{"formula": "NbPtRu5Ta", "sg": "#25", "case": "under biaxial strain of -3% in the (001) plane", "xc": "PBEsol", "volume [Å3/atom]": 14.1}
{"formula": "AlO3Y", "sg": "#167", "case": "P = 2 GPa", "xc": "PET-OMat-S (machine-learned potential)", "volume [Å3/atom]": 10.3, "observed": "AlO3Y (P63/mmc) at ambient pressure: volume 12.34 Å³/atom (diffraction)"}
{"formula": "BaPbSn2O6", "sg": "P4/mmm", "xc": "LDA", "volume [Å3/atom]": 13.5}
{"formula": "HSeY", "sg": "#187", "xc": "PET-OMAD-S+D3(BJ) (machine-learned potential)", "volume [Å3/atom]": 15.4}
{"formula": "CoMnPt2", "sg": "#47", "xc": "PBE", "volume [Å3/atom]": 14.0}
{"formula": "BaH9Re", "sg": "#194", "xc": "LDA", "volume [Å3/atom]": 9.5}
{"formula": "Mg2Pt2TlHgSi2", "sg": "P3m1", "case": "+0.8% biaxial strain in the (0001) plane", "xc": "PBE", "volume [Å3/atom]": 21.0}
{"formula": "Ca4O5Zn", "sg": "#139", "case": "-3% axial strain in the [001] direction", "xc": "rigid-ion Morse (force field)", "volume [Å3/atom]": 12.7}
{"formula": "La2V2O9", "sg": "C2/m", "case": "at 2.5 GPa", "xc": "SevenNet-l3i5 (machine-learned potential)", "volume [Å3/atom]": 13.4}
{"formula": "ordered MgCl1.5Br0.5", "sg": "#187", "xc": "PET-OMAD-S+D3(BJ) (machine-learned potential)", "volume [Å3/atom]": 25.6}
{"formula": "AlB2", "sg": "#191", "case": "under biaxial strain of +2.25% in the (10-10) plane", "xc": "LDA", "volume [Å3/atom]": 8.6}
{"formula": "AgAlCuPt", "sg": "#47", "case": "+1.6% axial strain in the [010] direction", "xc": "r²SCAN", "volume [Å3/atom]": 14.4}
{"formula": "N5Nb2Ta2Zr", "sg": "#139", "xc": "PET-OMAD-S (machine-learned potential)", "volume [Å3/atom]": 10.7}
{"formula": "Hf2N3Nb", "sg": "#164", "xc": "PBEsol", "volume [Å3/atom]": 11.0}
{"formula": "BiAlSe3", "sg": "R3c", "xc": "MACE-MPA-0 (machine-learned potential)", "volume [Å3/atom]": 25.7}
{"formula": "AlN", "xc": "BLYP", "volume [Å3/atom]": 10.8, "observed": "volume 10.43 Å³/atom (diffraction)"}
{"formula": "cubic perovskite Br3CdCs", "sg": "#221", "xc": "MS2", "volume [Å3/atom]": 34.1, "observed": "volume 30.28 Å³/atom (diffraction)"}
{"formula": "O2Sn", "sg": "#20", "xc": "revPBE", "volume [Å3/atom]": 23.1, "observed": "O2Sn (P42/mnm): volume 11.91 Å³/atom (diffraction)"}
{"formula": "SnSrHfTiO6", "sg": "Pmm2", "xc": "SevenNet-l3i5 (machine-learned potential)", "volume [Å3/atom]": 13.8}
{"formula": "C2Cd2Co3Ni3", "sg": "#99", "xc": "MACE-MPA-0 (machine-learned potential)", "volume [Å3/atom]": 11.4}
{"formula": "GeHfO8TiZr", "sg": "#82", "xc": "r²SCAN", "volume [Å3/atom]": 10.5}
{"formula": "In4PSb3", "sg": "Pmm2", "xc": "r²SCAN", "volume [Å3/atom]": 32.6}
{"formula": "C2MoTi", "sg": "#166", "case": "+1.2% axial strain in the [0001] direction", "xc": "PET-MAD-S 1.6 (machine-learned potential)", "volume [Å3/atom]": 10.2}
{"formula": "GaN8ScY6", "sg": "#12", "case": "-3% axial strain in the [010] direction", "xc": "PBEsol", "volume [Å3/atom]": 13.1}
{"formula": "ordered Zr0.5Hf0.5O2", "sg": "#166", "xc": "MACE-MPA-0 (machine-learned potential)", "volume [Å3/atom]": 11.2}
{"formula": "Fe", "sg": "#139", "case": "+2.4% axial strain in the [001] direction", "xc": "r²SCAN", "volume [Å3/atom]": 11.6, "observed": "unstrained Fe (Im-3m): volume 11.77 Å³/atom (300 K, diffraction)"}
{"formula": "stannite CoCu2S4Si", "case": "P = 2.5 GPa", "xc": "MACE-MPA-0 (machine-learned potential)", "volume [Å3/atom]": 17.1, "observed": "CoCu2S4Si (I-42m) at ambient pressure: volume 17.87 Å³/atom (diffraction)"}
{"formula": "delta′-Ti2N", "sg": "I41/amd", "case": "+1.5% biaxial strain in the (001) plane", "xc": "PET-MAD-S 1.6 (machine-learned potential)", "volume [Å3/atom]": 12.8, "observed": "unstrained Ti2N (I41/amd): volume 12.58 Å³/atom (diffraction)"}
{"formula": "Cu3Ni3Sn2", "sg": "#166", "case": "P = 16 GPa", "xc": "PBE", "volume [Å3/atom]": 12.5}
{"formula": "Hg2S7SeZn6", "sg": "#156", "case": "under biaxial strain of -2% in the (11-20) plane", "xc": "PBE", "volume [Å3/atom]": 21.7}
{"formula": "Al4CdO7", "sg": "#15", "case": "+1.2% axial strain in the [100] direction", "xc": "PBEsol", "volume [Å3/atom]": 12.3}
{"formula": "In2Ga2P3As", "sg": "R3m", "xc": "r²SCAN", "volume [Å3/atom]": 23.6}